[r²SCAN+rVV10] Hf2CrMn3 [R-3m], +0.75% [1-100] uniaxial strain (remark: doubtful): density of states within about 0.2 eV of the Fermi level = 0.625 states/eV per atom, spin polarisation near the Fermi level = 1.52 %, largest spin moment on one atom = 2.775 μB
[HSE06] CuAl2-type FeGe2, P = 3 GPa: density of states within about 0.2 eV of the Fermi level = 0.220 states/eV per atom, spin polarisation near the Fermi level = 45.94 %, largest spin moment on one atom = 2.581 μB [measured: FeGe2 (tetragonal Al2Cu type, I4/mcm) at ambient pressure: ordered moment = 1.2 μB (for Fe)]
[PBEsol] Ti3SnC [Pm-3m]: density of states within about 0.2 eV of the Fermi level = 1.105 states/eV per atom, shear modulus (Hill average) = 43.78 GPa, Young's modulus (Hill average) = 120.5 GPa, elastic constant C11 = 219.6 GPa, elastic constant C12 = 133.9 GPa, elastic constant C44 = 44.42 GPa
[rVV10] Pb2S3 [R-3m]: density of states within about 0.2 eV of the Fermi level = 0.567 states/eV per atom
[HSE12] Pt4NbW3 [I4/mmm] (remark: doubtful): density of states within about 0.2 eV of the Fermi level = 0.321 states/eV per atom
[WC] ordered NbZr0.5Ti0.5N2 [P3m1], fixed Hf2ZrTiN4 cell: density of states within about 0.2 eV of the Fermi level = 0.348 states/eV per atom
[HSE06] Sn7C [Pm]: density of states within about 0.2 eV of the Fermi level = 0.136 states/eV per atom
[HSE06] ZrRu4Ga3 [P4/mmm]: density of states within about 0.2 eV of the Fermi level = 0.496 states/eV per atom, shear modulus (Hill average) = 104.5 GPa, Young's modulus (Hill average) = 270.6 GPa, elastic constant C11 = 361.4 GPa, elastic constant C12 = 144.0 GPa, elastic constant C13 = 150.1 GPa